D022-Mn3Ga was studied in r2SCAN (remark: not the ground state), where its density of states within about 0.2 eV of the Fermi level equals 0.473 states/eV per atom, its mean Fermi velocity equals 2.800 10⁵ m/s, its spin polarisation near the Fermi level equals -39.94 %, its shear modulus (Hill average) equals 70.48 GPa, its Young's modulus (Hill average) equals 173.1 GPa and its largest spin moment on one atom equals 3.228 μB. In experiments on it, the ordered moment is 3 μB (powder, for Mn, neutron diffraction).
zinc aluminate spinel (under biaxial strain of +3.6% in the (111) plane) was studied in mTASK, where its calculated band gap equals 5.34 eV.
Within r2SCAN, orthorhombic Sr12Ag2TlIn (space group Cmmm, orthorhombic) is found to have a formation energy of -0.20 eV/atom.
Within HSE06, Pb2Hg2SSe3 (space group P3m1) is found to have a calculated band gap of 1.02 eV.
trigonal InPbGaF6 (space group P312, trigonal) was studied in PBEsol, where its hole mass (harmonic mean over directions) equals 1.397 m_e and its median energy of the optical transitions equals 6.806 eV.
Within revPBE0, trigonal PbH2S2 (space group P-3m1, trigonal) is found to have a calculated band gap of 2.69 eV.
Ti2Ir3Ni2Al3 (space group P4mm) was studied in PET-OMat-S (machine-learned potential) (remark: without LO-TO splitting), where its highest zone-center phonon equals 392 cm-1.
HfCuPb (space group P63/mmc) was studied in r2SCAN+rVV10, where its volume equals 18.8 Å³/atom.
triclinic ZnCdMnNbO6 (space group P1, triclinic) (alternating spin-up and spin-down (100) planes) was studied in HISS, where its magnetic moment equals 0.00 μB/atom.
Pt2NiIrAl6 (space group P3m1) was studied in PBEsol, where its density of states within about 0.2 eV of the Fermi level equals 0.287 states/eV per atom.
Within LAK, tetragonal Mg2PdAl (space group P4/mmm, tetragonal) is found to have a volume of 17.2 Å³/atom.
orthorhombic Mg2AgAuS4 (space group Cmmm, orthorhombic) was studied in r2SCAN, where its volume equals 20.2 Å³/atom.
tetragonal UPd2Ge2 (space group I4/mmm, tetragonal) was studied in LDA, where its formation energy equals -0.41 eV/atom.
Within PBEsol, tetragonal CrGa (space group I41/amd, tetragonal) (remark: not the ground state) is found to have a density of 7.161 g/cm³, a mean distance to the nearest neighbour of 2.480 Å, a lattice constant a of 3.536 Å, a lattice constant c of 18.05 Å and a mean distance from the Ga site to its 2 nearest neighbours of 2.496 Å.
rhombohedral Ag2Cr3NbS8 (space group R-3m, rhombohedral) (parallel spins) was studied in r2SCAN-L, where its magnetic moment equals 0.64 μB/atom.
Within MACE-MPA-0 (machine-learned potential), GeAs2Te4 (space group R3m) (R3m order with 30% unlike pairs) (remark: doubtful: it includes the strain energy of another functional's geometry) is found to have a formation energy of -0.06 eV/atom.